First-principles data

crystal & space group & case & theory & result & measured \\
\hline
tetragonal Al1 Ga2 P2 Sb1 & I-4m2 & - & LDA & mean electron mass 0.11 m_e & - \\
hexagonal intermetallic IrAl$_{3}$ & P6$_{3}$/mmc & -3% biaxial strain parallel to (0001) & r2SCAN & volume 14.5 Å³/atom & - \\
tetragonal ordered Sc$_{0.5}$In$_{0.5}$N & P4/mmm & - & PBE & energy of formation -0.72 eV/atom & - \\
AlB2-type NbB2 & P6/mmm & +1% biaxial strain in the (11-20) plane & PBE+SOC & density of states within about 0.2 eV of the Fermi level 0.354 states/eV per atom; mean Fermi velocity 8.016 10⁵ m/s & - \\
NaCl-type lanthanum monosulphide & - & -0.8% biaxial strain parallel to (001) & PBE & density of states within about 0.2 eV of the Fermi level 0.577 states/eV per atom; mean Fermi velocity 6.866 10⁵ m/s; Drude plasma energy (mean over directions) 5.731 eV; Drude plasma energy (in the basal plane) 5.762 eV; Drude plasma energy (along c) 5.667 eV; resistivity times mean free path, ρλ (mean over directions) 11.14 10⁻¹⁶ Ω m² & - \\
rhombohedral LaCuS$_{2}$ (lanthanum copper sulfide) & R-3m & - & r2SCAN & volume 29.5 Å³/atom & LaCuS2 (P21/c): volume = 20.86 Å³/atom (diffraction) \\
3C-carborundum & - & [001] axis strained by +2%, remaining dimensions unchanged & PBE & energy relative to the unstrained cell 4.927 meV/atom; uniaxial stress, positive in tension 7.577 GPa & - \\
TiWN & I41md & - & PET-OMat-S (machine-learned potential) & bulk modulus 230 GPa & - \\